With revPBE, we obtain for zinc-blende copper(I) chloride (F-43m, #216) an elastic tensor component C33 of 48.7 GPa, an elastic tensor component C44 of 16.6 GPa and an elastic tensor component C66 of 16.6 GPa. When it is measured, the C44 is 14.5 GPa (sphalerite, 300 K).
Calculations on L12-ordered Pt3Co with r²SCAN yield an elastic tensor component C33 of 339 GPa, an elastic tensor component C44 of 118 GPa and an elastic tensor component C66 of 118 GPa. As measured, Pt3Co (Pm-3m) has a C44 of 102 GPa (L12 ordered (Cu3Au type), single crystal, 300 K, inelastic neutron scattering).
With HSE06+D3, we obtain for zinc-blende gallium arsenide (F-43m, #216) an elastic tensor component C33 of 125 GPa, an elastic tensor component C44 of 64.2 GPa and an elastic tensor component C66 of 64.2 GPa. As measured, it has a C44 of 59.5 GPa (298 K).
With vdW-DF2, we obtain for Bi5Ti3Cs (P6/mmm, #191) an elastic tensor component C33 of 19.6 GPa, an elastic tensor component C44 of 8.3 GPa and an elastic tensor component C66 of 16.7 GPa.
Calculations on body-centered orthorhombic beryllium hydride with r²SCANh yield an elastic tensor component C33 of 95.5 GPa, an elastic tensor component C44 of 33.6 GPa and an elastic tensor component C66 of 25.2 GPa.
With BLYP, we obtain for skutterudite cobalt triarsenide an elastic tensor component C33 of 204 GPa, an elastic tensor component C44 of 68.7 GPa and an elastic tensor component C66 of 68.7 GPa.
Calculations on Ba4Ru3O10 (Cmce) with BEEF-vdW yield an elastic tensor component C33 of 132 GPa, an elastic tensor component C44 of 46.9 GPa and an elastic tensor component C66 of 37.7 GPa.
With PBE0, we obtain for eta-Ni3Ti (P6_3/mmc, #194) an elastic tensor component C33 of 384 GPa, an elastic tensor component C44 of 94.6 GPa and an elastic tensor component C66 of 114 GPa.
With vdW-DF-cx, we obtain for beryllium (Be) (P6_3/mmc, #194) an elastic tensor component C33 of 362 GPa, an elastic tensor component C44 of 163 GPa and an elastic tensor component C66 of 140 GPa. Experimentally, Be (P63/mmc) has a C33 of 336.4 GPa (single crystal, 298 K, adiabatic), a C44 of 163 GPa (hcp, 298 K) and a C66 of 132.8 GPa (hexagonal, single crystal, 298 K).
Calculations on L12 AuCu3 (Pm-3m, #221) with optB86b-vdW yield an elastic tensor component C33 of 191 GPa, an elastic tensor component C44 of 69.9 GPa and an elastic tensor component C66 of 69.9 GPa. Experiment gives it a C44 of 66.3 GPa (fcc, single crystal, ordered).
With RPBE, we obtain for BaMn2P2 (I4/mmm) an elastic tensor component C33 of 81.7 GPa, an elastic tensor component C44 of 26.6 GPa and an elastic tensor component C66 of 40.1 GPa.
With PBE0, we obtain for V2AlC MAX phase (P63/mmc) an elastic tensor component C33 of 352 GPa, an elastic tensor component C44 of 165 GPa and an elastic tensor component C66 of 152 GPa.
With HSE06+D3, we obtain for LiCAF (LiCaAlF6) (P-31c, #163) an elastic tensor component C33 of 115 GPa, an elastic tensor component C44 of 54.5 GPa and an elastic tensor component C66 of 40.1 GPa.
Calculations on huntite-type YAB with GGA-PBEsol yield an elastic tensor component C33 of 258 GPa, an elastic tensor component C44 of 69.3 GPa and an elastic tensor component C66 of 96.0 GPa. Experiment gives it a C33 of 270.9 GPa (295 K, ultrasonic pulse-echo) and a C44 of 74.9 GPa (295 K, ultrasonic pulse-echo).
With HSE, we obtain for Cu2CeSi2 (I4/mmm, #139) an elastic tensor component C33 of 199 GPa, an elastic tensor component C44 of 98.3 GPa and an elastic tensor component C66 of 67.9 GPa.
With GGA-PBEsol, we obtain for ilmenite iron(II) titanate (R-3, #148) an elastic tensor component C33 of 269 GPa, an elastic tensor component C44 of 45.2 GPa and an elastic tensor component C66 of 76.8 GPa.
Calculations on zirconium silicon sulfide (ZrSiS) (P4/nmm, #129) with BEEF-vdW yield an elastic tensor component C33 of 166 GPa, an elastic tensor component C44 of 85.8 GPa and an elastic tensor component C66 of 125 GPa.
Calculations on In2SrAs2 (P6_3/mmc, #194) with AM05 yield an elastic tensor component C33 of 86.4 GPa, an elastic tensor component C44 of 28.9 GPa and an elastic tensor component C66 of 32.1 GPa.
Calculations on hexagonal zinc sulfide with vdW-DF-cx yield an elastic tensor component C33 of 145 GPa, an elastic tensor component C44 of 26.9 GPa and an elastic tensor component C66 of 31.5 GPa. In experiments on it, the C33 is 140 GPa (single crystal, ultrasonic), the C44 is 29 GPa (single crystal, ultrasonic) and the C66 is 32.4 GPa.
With PBE0, we obtain for rhombohedral bismuth ferrite an elastic tensor component C33 of 142 GPa, an elastic tensor component C44 of 28.1 GPa and an elastic tensor component C66 of 55.8 GPa. In the lab, it shows a C44 of 40 GPa (by acoustic pump-probe spectroscopy, on a single crystal).
Calculations on CaTi2O4-type magnesium chromite with r²SCANh yield an elastic tensor component C33 of 397 GPa, an elastic tensor component C44 of 139 GPa and an elastic tensor component C66 of 131 GPa.
Calculations on diamond-cubic Ge (Fd-3m) with r²SCAN+D3 yield an elastic tensor component C33 of 129 GPa, an elastic tensor component C44 of 68.7 GPa and an elastic tensor component C66 of 68.7 GPa. As measured, it has a C44 of 68.3 GPa (diamond, 298 K, ultrasound).
With BEEF-vdW, we obtain for eulytite-type bismuth germanate an elastic tensor component C33 of 99.4 GPa, an elastic tensor component C44 of 37.9 GPa and an elastic tensor component C66 of 37.9 GPa. Experiment gives it a C44 of 43.6 GPa (single crystal, 298 K).
With revTPSS, we obtain for L12 Rh3Zr an elastic tensor component C33 of 360 GPa, an elastic tensor component C44 of 166 GPa and an elastic tensor component C66 of 166 GPa.